Simulation summary

## Ru-Ag-Cu compound Ru2AgCu3 [Amm2], ε = +3% along [001], all other strain components zero
AM05 results
density of states within about 0.2 eV of the Fermi level: 1.161 states/eV per atom
energy relative to the unstrained cell: 8.909 meV/atom
uniaxial stress, positive in tension: 6.740 GPa

## LaGd5IrSe2 (lanthanum gadolinium iridium selenide) [Amm2]
HSE06 results
calculated band gap: 0.00 eV

## Rh-Ni-Cu compound Rh2NiCu5 [C2/m]
PET-OMat-S (machine-learned potential) results
formation energy: 0.10 eV per atom

## La-Tb-Ag compound La2TbAg [P4/mmm]
MACE-MPA-0 (machine-learned potential) results
lowest optical phonon at the zone centre (negative if imaginary): 56.62 cm⁻¹

## Ti-Ta-Ni-Al compound TiTaNi2Al4 [Pmm2]
PET-OMat-S (machine-learned potential) results
bulk modulus: 136 GPa

## Ru2Ta3CN4 [P3m1]
r2SCAN+SOC results
volume: 10.7 Å³ per atom

## Rh3NiAl6 [Amm2]
r2SCAN results
density of states within about 0.2 eV of the Fermi level: 0.437 states/eV per atom

## Sr2CuPd3P4 (strontium copper palladium phosphide) [P-4m2], (001)-plane biaxial strain: +3%
r2SCAN results
remark: doubtful
density of states within about 0.2 eV of the Fermi level: 0.403 states/eV per atom
energy relative to the unstrained cell: 13.23 meV/atom

## PbCo2F6 (lead cobalt fluoride) [P-31m]
r2SCAN results
net magnetic moment: 0.67 μB per atom

## MoFeIrGe (molybdenum iron iridium germanide) [F-43m]
PET-OMat-S (machine-learned potential) results
remark: not the ground state
bulk modulus: 192 GPa

## Ba2SnGeO6 [P4/mmm]
r2SCAN results
calculated smallest direct gap: 1.153 eV

## NiAs-type ScTe, uniaxial strain ∥ [11-20]: -2.4%
MS1 results
remark: doubtful
energy relative to the unstrained cell: 2.775 meV/atom

## Sb4GaN4As [I-4m2]
vdW-DF-cx results
calculated band gap: 0.00 eV

## La2Sn2Ge (lanthanum tin germanide) [Cmcm]
MS1 results
remark: doubtful: it includes the strain energy of another functional's geometry
formation energy: -0.73 eV per atom

## Sr2CPNIBr [Pm]
vdW-DF-C09 results
hole mass (harmonic mean over directions): 1.421 m_e

## Ba2Ru3O8 (barium ruthenium oxide) [C2/m]
MACE-MPA-0 (machine-learned potential) results
formation energy: -1.70 eV per atom

## SnHfBr6 [C2/m]
vdW-DF results
calculated band gap: 2.46 eV

## Sn5SSe5Te4 [P3m1]
r2SCAN results
remark: doubtful: it includes the strain energy of another functional's geometry
formation energy: -0.28 eV per atom

## Ti3RuPt2Si3 (titanium ruthenium platinum silicide) [P3m1]
MACE-MPA-0 (machine-learned potential) results
shear modulus (Hill average): 29.61 GPa
Young's modulus (Hill average): 82.78 GPa
elastic constant C11: 200.1 GPa
elastic constant C12: 113.1 GPa
elastic constant C13: 109.2 GPa
elastic constant C33: 162.3 GPa

## C18H16N2O4 [P-1], -3% biaxial strain in the (100) plane, other dimensions held
rVV10 results
energy relative to the unstrained cell: 2.392 meV/atom
mean in-plane stress, positive in tension: -1.522 GPa

## IF5 [Cmc21], at 4 GPa
G0W0+BSE results
binding energy of the lowest direct exciton: 1.982 eV
energy of the lowest bright exciton: 6.052 eV
refractive index at 589 nm with excitons: 1.612

## Y-Co-Ni-Ga compound YCo2NiGa4 [R-3m]
PBEsol+DMFT results
largest lasting moment of a d shell in the paramagnet: 0.226 μB
largest instantaneous moment of a d shell: 1.401 μB
mass enhancement of the quasiparticles: 1.358

## β-MoMgO4 [C2/m], (001)-plane biaxial strain: -1.5%
PET-OMAD-S (machine-learned potential) results
volume: 13.2 Å³ per atom
observed: unstrained MoMgO4 (C2/m): volume = 13.23 Å³/atom (293 K, diffraction)

## Sr2PbO4 [Cmce]
TM results
volume: 16.3 Å³ per atom
observed: Sr2PbO4 (Pbam): volume = 15.47 Å³/atom (diffraction)

## AgMnTe2 (silver manganese telluride) [R3m]
OFR2 results
remark: not the ground state
density of states within about 0.2 eV of the Fermi level: 0.378 states/eV per atom
mean Fermi velocity: 4.497 10⁵ m/s
spin polarisation near the Fermi level: 93.47 %
largest spin moment on one atom: 3.868 μB

## Ta-Pt-Ni compound TaPt2Ni [I4/mmm], ε = +3% along [001], all other strain components zero
PBEsol results
calculated band gap: 0.00 eV

## Co-Ni-Al compound CoNiAl12 [P-1], uniaxial strain ∥ [001]: -1.2%
HSE06 results
calculated band gap: 0.00 eV

## CdAl2O4 (cadmium aluminum oxide) [Imma], using the CdFe2O4 cell parameters
HSE06 results
elastic Debye temperature: 570.1 K

## H4MnO2F2 [C2/m], using the H4CuO2F2 cell parameters
HSE12s results
onset of strong absorption (10 per μm): 9.366 eV
reflectance at 589 nm: 3.505 %
refractive index at 589 nm: 1.461
extinction coefficient at 589 nm: 0.000
refractive index at 193 nm: 1.546
extinction coefficient at 193 nm: 0.013

## α-NbO2 [I41/a]
r2SCAN results
shear modulus (Hill average): 91.43 GPa
Young's modulus (Hill average): 243.2 GPa
elastic constant C11: 396.3 GPa
elastic constant C12: 125.9 GPa
elastic constant C13: 176.8 GPa
observed: shear modulus = 97.7 GPa (tetragonal, 298 K, Hill average from single-crystal constants, ultrasonic pulse), C11 = 433 GPa (low-temperature phase (distorted rutile), at low temperature), C12 = 93 GPa (low-temperature phase (distorted rutile), single crystal, low temperature), C13 = 173 GPa (295 K, ultrasonic velocities)

## CuSrSeF [P4/nmm], +1.5% biaxial (001) strain at constant perpendicular cell length
LDA results
mean electron effective mass: 0.21 electron masses

## RbPbRhF6 [F-43m]
RS-DDH results
calculated band gap: 5.45 eV